{"compound": "ordered Sc₀.₃₇₅In₀.₁₂₅Al₀.₅N", "space_group": "Cm", "method": "optB88-vdW", "calculated largest eigenvalue gap in the neighborhood of the Fermi level [eV]": 1.273, "calculated highest occupied to lowest unoccupied eigenvalue gap [eV]": 1.273}
{"compound": "ordered Cd₀.₅Zn₀.₅In₂O₄", "space_group": "R3m", "system": "V_{In}⁰ defect (6-fold site), 28 atoms/cell", "method": "HSE06", "remark": "doubtful", "calculated largest eigenvalue gap in the neighborhood of the Fermi level [eV]": 0.298}
{"compound": "monoclinic Cu₂S₃Si", "space_group": "Cc", "method": "DD-RSH-CAM", "calculated largest eigenvalue gap in the neighborhood of the Fermi level [eV]": 2.954, "calculated highest occupied to lowest unoccupied eigenvalue gap [eV]": 2.954, "experiment": "band gap 2.56 eV (powder)"}
{"compound": "AgAlO₂", "space_group": "P6₃/mmc", "system": "In_{Al} defect, sublattice concentration 1/8", "method": "HSE06", "calculated largest eigenvalue gap in the neighborhood of the Fermi level [eV]": 2.698, "calculated highest occupied to lowest unoccupied eigenvalue gap [eV]": 2.698, "experiment": "undoped AgAlO2 (orthorhombic β, Pna21): band gap 2.95 eV"}
{"compound": "Cs₂F₆Sn", "space_group": "Fm3̄m", "system": "K_{Cs} defect, 25% K substitution", "method": "HSE06", "calculated largest eigenvalue gap in the neighborhood of the Fermi level [eV]": 7.856, "calculated highest occupied to lowest unoccupied eigenvalue gap [eV]": 7.856}
{"compound": "alpha-AgGaO₂", "system": "Pd_{Ga} defect, sublattice concentration 1/7", "method": "r2SCAN", "calculated largest eigenvalue gap in the neighborhood of the Fermi level [eV]": 1.071, "calculated highest occupied to lowest unoccupied eigenvalue gap [eV]": 0.000, "experiment": "undoped AgGaO2 (α, delafossite, R-3m): band gap 2.38 eV"}
{"compound": "SnSi4C5", "space_group": "Cm", "system": "Al substituting for Si (site 1 of 4), 1 in 12", "method": "r2SCAN", "calculated largest eigenvalue gap in the neighborhood of the Fermi level [eV]": 1.400, "calculated highest occupied to lowest unoccupied eigenvalue gap [eV]": 0.000}
{"compound": "Al4CO4", "space_group": "Cmc21", "method": "MN12-SX", "calculated largest eigenvalue gap in the neighborhood of the Fermi level [eV]": 4.635, "calculated highest occupied to lowest unoccupied eigenvalue gap [eV]": 4.635}
{"compound": "At₃Cd", "space_group": "C2", "system": "I_{At} defect (site 1 of 4), sublattice concentration 1/24", "method": "HISS", "calculated largest eigenvalue gap in the neighborhood of the Fermi level [eV]": 2.616, "calculated highest occupied to lowest unoccupied eigenvalue gap [eV]": 2.616}
{"compound": "In₃Sc₂Se₆Y", "space_group": "C2/m", "system": "Tl_{In} defect (site 1 of 2), sublattice concentration 1/9", "method": "DD-r2SCANH", "calculated largest eigenvalue gap in the neighborhood of the Fermi level [eV]": 1.051, "calculated highest occupied to lowest unoccupied eigenvalue gap [eV]": 1.051}
{"compound": "Mg₆O₈Sn", "space_group": "Fm3̄m", "system": "S_{O} defect (6-fold site), 6.25% S substitution", "method": "rSCAN", "calculated largest eigenvalue gap in the neighborhood of the Fermi level [eV]": 4.103, "calculated highest occupied to lowest unoccupied eigenvalue gap [eV]": 4.103}
{"compound": "Sr2AlNbO6", "space_group": "I4/m", "system": "neutral Al vacancy, 40-atom cell", "method": "DD-r2SCANH", "calculated largest eigenvalue gap in the neighborhood of the Fermi level [eV]": 3.080, "calculated highest occupied to lowest unoccupied eigenvalue gap [eV]": 0.000, "maximum site-projected spin moment [Bohr magnetons]": 0.474}
{"compound": "cubic CdS", "space_group": "F4̄3m", "method": "revPBE0", "calculated largest eigenvalue gap in the neighborhood of the Fermi level [eV]": 2.874, "calculated highest occupied to lowest unoccupied eigenvalue gap [eV]": 2.874, "experiment": "band gap 2.4 eV (zincblende, 300 K, direct)"}
{"compound": "BiSeI", "space_group": "Pnma", "method": "PBE0@PBE", "calculated largest eigenvalue gap in the neighborhood of the Fermi level [eV]": 2.868, "calculated highest occupied to lowest unoccupied eigenvalue gap [eV]": 2.868, "experiment": "optical gap 1.29 eV (roughly, at an unstated temperature, by diffuse reflectance, on a single crystal)"}
{"compound": "ordered BeSn₀.₅Si₀.₅As₂", "space_group": "I4̄", "system": "Bi_{As} defect, 5% Bi substitution", "method": "GW (G₀W₀@r2SCAN)", "calculated largest eigenvalue gap in the neighborhood of the Fermi level [eV]": 1.231, "calculated highest occupied to lowest unoccupied eigenvalue gap [eV]": 1.231}
{"compound": "F₆GaTl", "space_group": "R3̄", "method": "DD-PBE0", "calculated largest eigenvalue gap in the neighborhood of the Fermi level [eV]": 7.362, "calculated highest occupied to lowest unoccupied eigenvalue gap [eV]": 7.362}
{"compound": "wurtzite InP", "space_group": "P63mc", "system": "Ir substituting for In, 1 in 18", "method": "revPBE0", "remark": "doubtful", "calculated largest eigenvalue gap in the neighborhood of the Fermi level [eV]": 0.719, "calculated highest occupied to lowest unoccupied eigenvalue gap [eV]": 0.719, "net magnetic moment of the simulation cell (spin only) [Bohr magnetons]": 0.000, "maximum site-projected spin moment [Bohr magnetons]": 0.009, "experiment": "InP (P63mc): band gap 1.42 eV (nanostructure, 300 K, photoluminescence)"}
{"compound": "Hf₃PtSe₈", "space_group": "P3̄m1", "method": "M05-2X", "calculated largest eigenvalue gap in the neighborhood of the Fermi level [eV]": 2.981, "calculated highest occupied to lowest unoccupied eigenvalue gap [eV]": 2.981}
{"compound": "S", "space_group": "P3₂", "system": "Li_{S} defect (site 2 of 2), sublattice concentration 1/27", "method": "GW (G₀W₀@r2SCAN)", "calculated largest eigenvalue gap in the neighborhood of the Fermi level [eV]": 1.323, "calculated highest occupied to lowest unoccupied eigenvalue gap [eV]": 1.167, "experiment": "undoped S (Fddd): band gap 2.5 eV"}
{"compound": "B₃LiN₆Sr₄", "space_group": "Im3̄m", "system": "Ba_{Sr} defect, sublattice concentration 1/16", "method": "HSE06", "calculated largest eigenvalue gap in the neighborhood of the Fermi level [eV]": 3.232, "calculated highest occupied to lowest unoccupied eigenvalue gap [eV]": 3.232}
{"compound": "M-O₄TaY", "system": "Mo_{Ta} defect, 12.5% Mo substitution", "method": "HSE06", "calculated largest eigenvalue gap in the neighborhood of the Fermi level [eV]": 2.340, "calculated highest occupied to lowest unoccupied eigenvalue gap [eV]": 2.252, "net magnetic moment of the simulation cell (spin only) [Bohr magnetons]": 1, "maximum site-projected spin moment [Bohr magnetons]": 0.551, "experiment": "undoped O4TaY (C2/c): optical gap 5.0 eV (single crystal, absorption edge from Tauc plots of polarized transmittance)"}
{"compound": "ordered Mg₀.₂₅Cd₀.₇₅S₀.₂₅Se₀.₇₅", "space_group": "Pm", "system": "In_{Cd} defect (site 1 of 3), 8.33% In substitution", "method": "HSE06", "calculated largest eigenvalue gap in the neighborhood of the Fermi level [eV]": 1.920, "calculated highest occupied to lowest unoccupied eigenvalue gap [eV]": 0.000}
{"compound": "AgAu₂CsSe₂", "space_group": "C2/m", "system": "Au_{Cs}⁰ defect, 36 atoms/cell", "method": "HSE06", "calculated largest eigenvalue gap in the neighborhood of the Fermi level [eV]": 2.140, "calculated highest occupied to lowest unoccupied eigenvalue gap [eV]": 2.140}
{"compound": "GeBrAt", "space_group": "P3m1", "system": "Te substituting for At, 1 in 9", "method": "HSE06", "calculated largest eigenvalue gap in the neighborhood of the Fermi level [eV]": 2.121, "calculated highest occupied to lowest unoccupied eigenvalue gap [eV]": 0.000}
{"compound": "Al3P2As", "space_group": "P-4m2", "method": "optB88-vdW", "calculated largest eigenvalue gap in the neighborhood of the Fermi level [eV]": 1.527, "calculated highest occupied to lowest unoccupied eigenvalue gap [eV]": 1.527}
{"compound": "In₇Te₁₀", "space_group": "R32", "system": "Ti_{Te} defect (site 5 of 5), sublattice concentration 1/20", "method": "sX-LDA", "calculated largest eigenvalue gap in the neighborhood of the Fermi level [eV]": 0.684, "calculated highest occupied to lowest unoccupied eigenvalue gap [eV]": 0.684}
{"compound": "beta-cristobalite O₂Si", "space_group": "I4̄2d", "method": "GW (G₀W₀@r2SCAN)", "calculated largest eigenvalue gap in the neighborhood of the Fermi level [eV]": 9.038, "calculated highest occupied to lowest unoccupied eigenvalue gap [eV]": 9.038, "experiment": "O2Si (phase not stated): band gap 9.0 eV (indirect)"}
{"compound": "chalcopyrite CuInTe₂", "method": "HSE06", "calculated largest eigenvalue gap in the neighborhood of the Fermi level [eV]": 1.065, "calculated highest occupied to lowest unoccupied eigenvalue gap [eV]": 1.065, "experiment": "band gap 0.96 eV (chalcopyrite, 300 K)"}
{"compound": "InTeI", "space_group": "C2/m", "system": "neutral In vacancy, 36-atom cell", "method": "r2SCAN+D3(BJ)", "calculated largest eigenvalue gap in the neighborhood of the Fermi level [eV]": 0.727, "calculated highest occupied to lowest unoccupied eigenvalue gap [eV]": 0.727}
{"compound": "Nb2Tl5S4Br9", "space_group": "Immm", "method": "DD-RSH-CAM+SOC", "calculated largest eigenvalue gap in the neighborhood of the Fermi level [eV]": 3.360, "calculated highest occupied to lowest unoccupied eigenvalue gap [eV]": 3.360}
{"compound": "triclinic BiNbO₄", "system": "Be_{Bi} defect (6-fold site), sublattice concentration 1/4", "method": "HSE06", "remark": "doubtful: a hybrid seldom loses a moment, so this one has probably kept a false state from its start", "calculated largest eigenvalue gap in the neighborhood of the Fermi level [eV]": 3.006, "calculated highest occupied to lowest unoccupied eigenvalue gap [eV]": 0.000, "net magnetic moment of the simulation cell (spin only) [Bohr magnetons]": 0.000, "maximum site-projected spin moment [Bohr magnetons]": 0.000, "experiment": "undoped BiNbO4 (P-1): band gap 3.36 eV (powder, diffuse reflectance)"}
{"compound": "NbO₅Se", "space_group": "P1", "system": "V_{O}⁰ defect (site 10 of 10), 28 atoms/cell", "method": "HSE06", "calculated largest eigenvalue gap in the neighborhood of the Fermi level [eV]": 4.055, "calculated highest occupied to lowest unoccupied eigenvalue gap [eV]": 4.055}